Compound  Space group  System  Theory  Remark  Result  experiment
FePtNi6  P4/mmm  silver substituting for platinum (Ag_Pt), 1 out of 4  DFT-r2SCAN  -  density of states within about 0.4 eV of the Fermi level 0.880 states/eV per atom; spin polarisation near the Fermi level -64.73 %; net spin moment of the cell 31.01 μB; largest spin moment on one atom 3.178 μB  -
O'3-NaNiO2  -  -  DFT-PBE  -  largest spin moment on one atom 0.719 μB  ordered moment 1 μB (monoclinic Jahn-Teller distorted layered structure, powder, for Ni, neutron diffraction)
Pb3S2Se  I4/mmm  -  DFT-PBEsol  -  bulk modulus 58 GPa  -
Bi2SbTe3  P3m1  neutral Sb-on-Bi antisite (site 4 of 4), 36-atom cell, from the pure elements  SevenNet-0+D3(BJ) (machine-learned potential)  -  formation energy 0.1 eV  -
HfNb3N4  Imm2  -  DFT-PBE  -  volume 11 Å³ per atom  -
MnP2SnS6  C2  freestanding sheet, 1 ML  r2SCAN+rVV10  -  magnetic moment 0.5 μB per atom  -
(1 0 0)-oriented Co2GeSi surface  P2_1  8.9 Å thick film  DFT-PBEsol  -  mean distance to the nearest neighbour 2.317 Å; distance between the film's outermost nuclei 7.680 Å; shortest distance between two atoms 2.266 Å  -
InSb3Se3Te3  R3m  tin substituting for antimony (Sn_Sb) (site 2 of 3), with 8.33% tin  PBE+D3(BJ)  -  lattice constant a 4.154 Å; lattice constant c 56.88 Å; mean distance from the doped site to its 6 nearest neighbours 2.967 Å; change in volume per atom -0.300 %  -
InGaAl2N4  I-4  Sn substituting for Al (site 2 of 2), 1 in 8  MACE-MPA-0+D3(BJ) (machine-learned potential)  -  substitution energy 3.2 eV  -
monoclinic BaBiO3  C2/m  lead substituting for bismuth (Pb_Bi) (site 1 of 2), with 25% lead  DFT-PBEsol  -  density of states within about 0.4 eV of the Fermi level 0.114 states/eV per atom  -
α-AuSe  C2/m  sulfur substituting for selenium (S_Se) (site 1 of 2), 1 out of 12  DFT (LDA)  doubtful: it includes the strain energy of another functional's geometry  substitution energy -0.4 eV  -
RuAl  -  (110)-oriented film, ≈12 Å thick, Al → Zr substitution at the outermost Al sites  DFT-r2SCAN  -  density of states within about 0.2 eV of the Fermi level 0.741 states/eV per atom  -
(1 1 0)-oriented HfZrO4 surface  I4_1/a  3.6 Å thick film  RPBE  -  electron affinity 2.2 eV  -
Ba2SrTi3O9  Amm2  neutral Ti vacancy (site 1 of 3), 30-atom cell, from the pure elements  SevenNet-0 (machine-learned potential)  -  formation energy 13.6 eV  -
InF3  R-3c  neutral oxygen interstitial defect (O_i), In-rich limit, 32-atom supercell  DFT-PBE  -  formation energy 2.4 eV  -
MgSc  P4/mmm  -  DFT (LDA)  -  density 2.648 g/cm³; mean distance to the nearest neighbour 3.044 Å; mean distance from Sc to its 12 nearest neighbours 3.200 Å; mean distance from Mg to its 12 nearest neighbours 3.200 Å  -
(1 1 0)-oriented ZB GaAs surface  -  4.0 Å thick film  DFT-HSE06  -  calculated smallest direct gap 2.513 eV  bulk GaAs (F-43m): band gap 1.43 eV (bulk)
Na2Bi2SO3  Imm2  -  DFT-PBE  doubtful: the cell and its end members may not have kept one structure  energy of mixing from NaBiS2 and NaBiO2 in the I41/amd structure 65.95 meV/atom  -
(1 1 1)-oriented Al3Co surface  Pm-3m  10.8 Å thick film  PW91  -  calculated band gap 0.0 eV  -
Ga2Al4As2PSb3  Pm  -  DFT-PBEsol  -  calculated widest gap near the Fermi level 0.312 eV; calculated gap between filled and empty levels 0.312 eV  -
(0 0 1)-oriented B20 RhSi surface  -  4.7 Å thick film  DFT-PBEsol  -  work function 4.4 eV  -
NiFe  -  (101)-oriented film, thickness ≈ 10 Å, indexed as {111} in the underlying cubic cell, Mn substituted for the outermost Fe  DFT-r2SCAN  -  density of states within about 0.2 eV of the Fermi level 0.633 states/eV per atom; spin polarisation near the Fermi level -51.91 %; largest spin moment on one atom 3.762 μB  -
AuSn2  I4/mmm  -  WC  -  calculated band gap 0.0 eV  AuSn2 (Pbca): band gap 0 eV (a metal, no gap)
GeSi5  Imm2  neutral silicon monovacancy (V_Si) (next to 4 Si), Si-rich limit, 30-atom supercell  PET-MAD-S 1.6 (machine-learned potential)  -  formation energy 4.0 eV  -
Sb4Se3Te3  P1  neutral tellurium on the antimony site (Te_Sb) (site 2 of 4), 30 atoms/cell  PBE+D3(BJ)  -  mean outward shift of the defect site's first shell of neighbours 0.035 Å; largest shift of a host atom 0.181 Å  -
Nb3CN2  Immm  -  PET-OMAD-S (machine-learned potential)  -  volume 11 Å³ per atom  -
(10-10)-oriented C14 TaCo2 surface  -  8.1 Å thick film  DFT-r2SCAN  -  mean distance to the nearest neighbour 2.414 Å; distance between the film's outermost nuclei 6.890 Å; shortest distance between two atoms 2.218 Å  -
w-BN  P63mc  neutral O interstitial, 36-atom cell, B-rich  WC  doubtful: it includes the strain energy of another functional's geometry  formation energy 6.2 eV  -
InGaAlAs3  P3m1  zinc substituting for aluminum (Zn_Al), with 25% zinc  optB86b-vdW  -  calculated gap between filled and empty levels 0.000 eV  -
Ti2P  P31m  antimony substituting for phosphorus (Sb_P) (site 2 of 2), 1 out of 9  DFT-PBEsol  doubtful: the average over energy may be far from the value at the Fermi level itself, and can even change the other way  density of states within about 0.4 eV of the Fermi level 0.763 states/eV per atom  -
gamma-GaSe  R3m  bromine substituting for selenium (Br_Se) (site 2 of 2), -1.5% equibiaxial strain parallel to (0001), Br doping level 7.14%  PBE+D3(BJ)  -  lattice constant a 3.717 Å; lattice constant c 24.02 Å; mean distance from the doped site to its 3 nearest neighbours 2.650 Å; change in volume per atom -0.127 %  -
SiGeS2Se2  -  Sb substituting for Ge in a sheet, 25% Sb  WC  doubtful: the k-mesh, or the interpolation on it, may be too coarse  work function 5.4 eV  -